DFT results

PBEsol run on quaternary Heusler CoMnNiSn, -0.5% biaxial strain in the (001) plane (remark: without LO-TO splitting) finished: highest zone-center phonon frequency = 237 cm-1
PBEsol run on GeIr6Si [I-42m], +2.25% uniaxial strain along [001], other dimensions held finished: density of states within about 0.2 eV of the Fermi level = 0.569 states/eV per atom, energy relative to the unstrained cell = 11.01 meV/atom, uniaxial stress, positive in tension = 10.88 GPa
PBEsol run on GeSSeSn [R-3m] finished: lowest optical phonon at the zone centre (negative if imaginary) = -59.48 cm⁻¹
PBEsol run on V2NbC2 [C2/c] (remark: without LO-TO splitting) finished: highest zone-center phonon frequency = 728 cm-1
r²SCAN+rVV10 run on Ba4HIN2 [R-3m] finished: hole mass (harmonic mean over directions) = 1.389 m_e
rVV10 run on BrClIn2O2 [Pmm2] finished: volume = 21.0 Å³/atom
LDA run on tungsten dinitride (WN2) [Fd-3m], +3.6% biaxial strain in the (001) plane finished: volume = 25.2 Å³/atom; vs experimental value: unstrained WN2 (R-3m): volume 13.18 Å³/atom (diffraction)
MACE-MPA-0+D3(BJ) (machine-learned potential) run on wolframite-type gallium orthotantalate, -2.4% biaxial strain in the (001) plane (remark: without LO-TO splitting) finished: highest zone-center phonon frequency = 848 cm-1
r²SCAN run on intermetallic CaAuLi [Imm2], on the lattice of CaAuAg finished: density of states within about 0.2 eV of the Fermi level = 0.444 states/eV per atom
PBEsol run on intermetallic Al4In3Ga [P4/mmm] (remark: without LO-TO splitting) finished: highest zone-center phonon frequency = 219 cm-1
PBEsol+DMFT run on intermetallic MnRh2Al3 [P4/mmm] finished: largest lasting moment of a d shell in the paramagnet = 1.886 μB, largest instantaneous moment of a d shell = 2.530 μB, mass enhancement of the quasiparticles = 3.603
MS1 run on As2Ga4PSb [P-4m2] finished: hole mass (harmonic mean over directions) = 0.097 m_e